DFT results

Within LDA, Ca4Mg (I4/m) is found to have a formation energy from the elements of -0.04 eV atom⁻¹. Within HSE06, GeIrPt (F-43m) is found to have a density of states within about 0.2 eV of the Fermi energy of 0.255 states/eV per atom and an average v_F of 12.07 10⁵ m/s. Within PBEsol, HgMg3O4 (Pmmm) is found to have a formation energy from the elements of -2.02 eV atom⁻¹. Within HSE06, barium hexafluoronickelate(IV) (R-3m) (+2% uniaxial strain along [1-100], other dimensions held) is found to have a calculated minimum vertical band gap of 3.900 eV. Li3Ag2HgAt6 (P31m) (on the lattice of Li3Ag2AuAt6) was studied in rev-vdW-DF2, where its density of states within about 0.4 eV of the Fermi energy equals 0.227 states/eV per atom. Within PBEsol, Ni2RuTi (P4/mmm) is found to have a mean atomic volume of 12.1 Å³/atom. α-gallium nitride was studied in r²SCAN, where its mean atomic volume equals 11.4 Å³/atom. Measurements on it find a volume of 11.52 Å³/atom (diffraction). Within HSE06, Br2CaI2Rb2 (I4/mmm) is found to have a theoretical density of 3.434 g/cm3, an average distance from each atom to its closest neighbor of 3.163 Å, a length of lattice vector a of 5.674 Å, a unit cell dimension c of 18.76 Å and a mean separation ⟨d⟩ between bromine and its 2 closest neighbors of 2.837 Å. Within HSE06, AlCoMn2 (F-43m) (remark: doubtful: the run may have ended in a false, metastable or unconverged electronic or spin state) is found to have a largest local spin magnetic moment μ_spin of 3.819 μ_B. Hg3Mg3S4Se2 (P3m1) was studied in PET-OMAD-S+D3(BJ) (machine-learned potential), where its G_VRH equals 13.00 GPa, its Young's modulus E in the Hill approximation equals 36.27 GPa, its elastic stiffness constant C11 equals 76.39 GPa, its elastic stiffness constant C12 equals 53.47 GPa, its elastic stiffness constant C13 equals 44.26 GPa and its elastic stiffness constant C33 equals 80.67 GPa. Within PBEsol, Br5Cs2ITh (I4mm) is found to have a formation energy from the elements of -1.92 eV atom⁻¹. hexagonal zirconium monophosphide (P6_3/mmc) was studied in MS-B86bl, where its density of states within about 0.2 eV of the Fermi energy equals 0.285 states/eV per atom. Within PBEsol, AgInGeTe4 (I-4) is found to have a mean atomic volume of 32.8 Å³/atom. Within r2SCAN+D4, AlCd2LiSe4 (I-4) is found to have a m_e* of 0.19 m0. LuAgSeTe (R-3m) was studied in PBEsol, where its softest optical mode frequency at q = 0 (negative if unstable) equals 44.43 cm^-1. Within PBEsol, Hg2O3Sr (Immm) is found to have a formation energy from the elements of -1.08 eV atom⁻¹. Ba2AgSb (R3m) was studied in PET-OMat-S (machine-learned potential), where its mean atomic volume equals 45.6 Å³/atom. Au2PdZn2 (R-3m) (-0.5% biaxial strain in the (0001) plane) was studied in MACE-MPA-0 (machine-learned potential), where its softest optical mode frequency at q = 0 (negative if unstable) equals 83.04 cm^-1. Within PET-MAD-S 1.6 (machine-learned potential), Pb2S5SeZn4 (R3m) is found to have a softest optical mode frequency at q = 0 (negative if unstable) of -33.69 cm^-1. Within PET-OMat-S (machine-learned potential), Ca2PdSe (R-3m) is found to have a mean atomic volume of 26.3 Å³/atom. Ga2LaRu2 (I4/mmm) was studied in PBEsol, where its ρλ along the c-axis equals 12.23 10⁻¹⁶ Ω m². AgBa2O3 (Immm) was studied in GAM, where its formation energy from the elements equals -1.57 eV atom⁻¹. Within r²SCAN, As2NaO7Y (C2) (+2% uniaxial strain along [100]) (remark: doubtful: two programs disagree under PBEsol) is found to have a minimum first-shell coordination distance d_min of As of 1.661 Å. Within LDA, Pd3Si2 (R-3m) (-1.2% biaxial strain in the (0001) plane) is found to have a density of states within about 0.2 eV of the Fermi energy of 0.470 states/eV per atom. AgCu5 (Pmmm) was studied in PBEsol (remark: without LO-TO splitting), where its ω_max(Γ) equals 247 cm^-1. Within LDA, AlHgInTe4 (I-4) is found to have a calculated band gap of 0.64 eV. Ag2GeMgSe4 (I-4) (+0.8% uniaxial strain along [100]) was studied in LDA, where its E_strained − E_unstrained equals 0.157 meV per atom and its uniaxial normal stress (compression negative) equals 0.255 GPa. Within HSE06, Ca8N4Se (F-43m) is found to have a formation energy from the elements of -0.90 eV atom⁻¹. TiNi6P4 (P-6m2) was studied in TPSS, where its density of states within about 0.4 eV of the Fermi energy equals 0.645 states/eV per atom. Within MACE-MPA-0 (machine-learned potential), TiRu2Ni (P4/mmm) is found to have a G_VRH of 75.12 GPa, a Young's modulus E in the Hill approximation of 200.2 GPa, an elastic stiffness constant C11 of 301.0 GPa, an elastic stiffness constant C12 of 169.9 GPa, an elastic stiffness constant C13 of 180.3 GPa and an elastic stiffness constant C33 of 194.6 GPa. Within LDA, cubic perovskite BaNbO3 (Pm-3m) is found to have a density of states within about 0.4 eV of the Fermi energy of 0.242 states/eV per atom. Mg2Sn2P3As (C2) (+0.75% biaxial strain in the (001) plane) was studied in r²SCAN, where its mean atomic volume equals 25.9 Å³/atom.